{"formula": "Cd3Mg3STe5", "sg": "No. 156", "case": "point defect Ga_Cd (next to 3 S and 1 Te), 1 in 12", "xc": "HSE", "calculated gap between filled and empty levels [eV]": 0.000}
{"formula": "As2Ga9In15Se10Te12", "sg": "No. 8", "case": "close pair", "xc": "rVV10", "remark": "doubtful: the cells may differ in a second way, such as a distortion that only some of them made, so their differences needn't come from the stated change", "calculated gap between filled and empty levels [eV]": 0.000}
{"formula": "lutetium orthovanadate", "sg": "No. 15", "case": "point defect Y_V, 1 in 4", "xc": "r²SCAN", "calculated gap between filled and empty levels [eV]": 0.663}
{"formula": "wurtzite gallium arsenide", "case": "point defect Sb_Ga, 1 in 18", "xc": "GGA-PBEsol", "calculated gap between filled and empty levels [eV]": 0.000}
{"formula": "S3Sr2Zn", "sg": "No. 62", "case": "point defect As_S (site 2 of 3), 1 in 24", "xc": "DD-r²SCANH", "calculated gap between filled and empty levels [eV]": 1.791, "net spin moment of the cell [μB]": 1, "largest spin moment on one atom [μB]": 0.406}
{"formula": "BPt2Y", "sg": "No. 153", "case": "point defect Al_Pt, 1 in 18", "xc": "HSE", "calculated gap between filled and empty levels [eV]": 0.000}
{"formula": "FeKO6Ti2", "sg": "No. 15", "case": "point defect F_O (site 3 of 3), 1 in 24", "xc": "HSE", "remark": "not the ground state", "calculated gap between filled and empty levels [eV]": 1.870, "net spin moment of the cell [μB]": 19, "largest spin moment on one atom [μB]": 3.958}
{"formula": "NaAlP2S6", "sg": "Fdd2", "case": "neutral Al-on-Na antisite, 40-atom cell", "xc": "DD-RSH-CAM", "calculated gap between filled and empty levels [eV]": 2.492}
{"formula": "H2P2ZrO6", "case": "N substituting for O in a sheet, 1 in 18", "xc": "HSE", "calculated gap between filled and empty levels [eV]": 2.733, "net spin moment of the cell [μB]": 1, "largest spin moment on one atom [μB]": 0.563}
{"formula": "S3SeSnTi", "sg": "No. 156", "xc": "r²SCAN+D3(BJ)", "calculated gap between filled and empty levels [eV]": 0.187}
{"formula": "Sr3VN3", "sg": "Cmcm", "case": "neutral Sr vacancy (site 2 of 2), 28-atom cell", "xc": "DD-RSH-CAM", "calculated gap between filled and empty levels [eV]": 0.868, "net spin moment of the cell [μB]": 2, "largest spin moment on one atom [μB]": 0.688}
{"formula": "Ge9Si2Sn3", "sg": "No. 1", "case": "neutral point defect V_Ge (site 8 of 9), 28-atom cell", "xc": "HSE", "calculated gap between filled and empty levels [eV]": 0.000}
{"formula": "Bi2CdLi2Mg", "sg": "No. 115", "case": "neutral point defect V_Bi, 24-atom cell", "xc": "GGA-PBEsol", "calculated gap between filled and empty levels [eV]": 0.000}
{"formula": "InMoO4", "sg": "No. 14", "xc": "r²SCANh", "calculated gap between filled and empty levels [eV]": 1.387, "largest spin moment on one atom [μB]": 0.573}
{"formula": "cubic copper nitride", "case": "point defect Cd_Cu, 1 in 24", "xc": "vdW-DF-C09", "calculated gap between filled and empty levels [eV]": 0.000}
{"formula": "MgO8Si2Zn3", "sg": "No. 44", "case": "neutral point defect Si_Zn (4-fold site), 28-atom cell", "xc": "evGW0@r²SCAN", "calculated gap between filled and empty levels [eV]": 2.591}
{"formula": "K2PbHgCl6", "sg": "R3", "case": "Sr substituting for K (site 2 of 2), 1 in 6", "xc": "DD-RSH-CAM", "calculated gap between filled and empty levels [eV]": 2.017, "net spin moment of the cell [μB]": 1, "largest spin moment on one atom [μB]": 0.467}
{"formula": "In2Al5As6Sb", "sg": "Cm", "xc": "DFT-LDA", "calculated gap between filled and empty levels [eV]": 0.000}
{"formula": "K4RhO5", "sg": "I4", "case": "Fe substituting for Rh, 1 in 4", "xc": "GGA-PBEsol", "calculated gap between filled and empty levels [eV]": 0.151}
{"formula": "Pt2AgS4", "sg": "P2/m", "case": "Br substituting for S (next to 2 Ag and 2 Pt), 1 in 16", "xc": "r²SCAN+rVV10", "calculated gap between filled and empty levels [eV]": 0.000}
{"formula": "As4Ga3In4Sb3", "sg": "No. 160", "case": "point defect Te_As (next to 4 Ga), 25% Te", "xc": "HSE", "calculated gap between filled and empty levels [eV]": 0.000}
{"formula": "AsGa6In2Sb7", "sg": "No. 1", "xc": "GGA-PBEsol", "calculated gap between filled and empty levels [eV]": 0.000}
{"formula": "Al6As3P2Sb", "sg": "No. 25", "case": "neutral point defect As_Al (site 4 of 6), 24-atom cell", "xc": "r²SCAN", "calculated gap between filled and empty levels [eV]": 0.000}
{"formula": "Al2Ru", "sg": "No. 139", "xc": "SOGGA", "calculated gap between filled and empty levels [eV]": 0.000}
{"formula": "nickel tantalate", "sg": "No. 136", "xc": "DFT-LDA", "calculated gap between filled and empty levels [eV]": 0.401}
{"formula": "STe7W4", "sg": "No. 156", "case": "point defect As_Te (site 1 of 7), 1 in 28", "xc": "HSE", "calculated gap between filled and empty levels [eV]": 0.143, "largest spin moment on one atom [μB]": 0.185}
{"formula": "In2N6Sc3Y", "sg": "No. 5", "case": "neutral point defect V_Sc (site 3 of 3), 36-atom cell", "xc": "DD-RSH-CAM", "calculated gap between filled and empty levels [eV]": 0.000, "net spin moment of the cell [μB]": 3, "largest spin moment on one atom [μB]": 0.627}
{"formula": "Sc3GaO6", "sg": "R-3", "case": "Ge substituting for Ga (site 1 of 2), 1 in 4", "xc": "M05", "calculated gap between filled and empty levels [eV]": 0.000}
{"formula": "Cu3Nb2O8", "sg": "No. 2", "experimental value": "ordered moment 0.69 μB (triclinic, polar helicoidal magnetic phase, powder, for Cu, 1.6 K)", "xc": "PBEsol0", "remark": "not the ground state", "calculated gap between filled and empty levels [eV]": 3.511, "largest spin moment on one atom [μB]": 0.754}
{"formula": "Sn3Ge5SeTe7", "sg": "P1", "case": "Al substituting for Ge (site 5 of 5), 1 in 10", "xc": "HSE", "calculated gap between filled and empty levels [eV]": 0.000}
{"formula": "Hg5Se7Zn2", "sg": "No. 1", "case": "point defect Sb_Se (site 2 of 4), 1 in 14", "xc": "HSE", "calculated gap between filled and empty levels [eV]": 0.000}
{"formula": "rock-salt gallium nitride", "case": "vanadium substituting for Ga, 1 in 16", "xc": "HSE", "calculated gap between filled and empty levels [eV]": 1.035, "net spin moment of the cell [μB]": 2, "largest spin moment on one atom [μB]": 1.871}